At the MACE-MPA-0+D3(BJ) (machine-learned potential) level, HgZnSeTe (R3m) shows a volume of 28.9 Å³ per atom.
According to LDA, Sn5Pb7Si4 (P3m1) has a volume of 30.9 Å³ per atom.
According to AM05, fluorite-type Al2Cu (initial space group: Fm-3m) has a volume of 15.7 Å³ per atom. In experiments on Al2Cu (I4/mcm), the volume is 14.96 Å³/atom (diffraction).
According to PBE, Ba2SnVO6 (P4/mmm) has a volume of 13.5 Å³ per atom.
According to PET-MAD-S 1.6 (machine-learned potential), ordered Ta0.5Nb0.5C (P-6m2) has a volume of 13.1 Å³ per atom.
According to PET-MAD-S 1.6 (machine-learned potential), ZrNbCN (P4/mmm) has a volume of 11.8 Å³ per atom.
According to MACE-MPA-0 (machine-learned potential), BiRuO3 (R3c) ((0001)-plane biaxial strain: +1%) has a volume of 12.8 Å³ per atom.
According to PBE, pyrargyrite (Ag3SbS3) (R3c) has a volume of 23.8 Å³ per atom. In the lab, it shows a volume of 21.91 Å³/atom (diffraction).